Computed values

Calculations on ZrVN2 (R-3m) (at 4 gigapascals) with PBEsol yield a density of states within about 0.2 eV of the Fermi level of 0.474 states/eV per atom and a mean Fermi velocity of 4.601 10⁵ m/s.
With PBEsol+D3, we obtain for Cd4TeSe3 (P-43m) a Poisson's ratio (Hill average) of 0.390, a longitudinal speed of sound in a polycrystal of 3.612 km/s, a transverse speed of sound in a polycrystal of 1.534 km/s and an elastic Debye temperature of 168.1 K.
Calculations on alpha-magnesium antimonide (-1% (11-20) biaxial strain) with PET-OMat-S (machine-learned potential) yield a volume of 26.3 Å³ per atom. In the lab, unstrained Mg3Sb2 (P-3m1) shows a volume of 26.18 Å³/atom (diffraction).
Calculations on TaW2N3 (P-6m2) with PET-OMat-S (machine-learned potential) yield a bulk modulus of 342 GPa.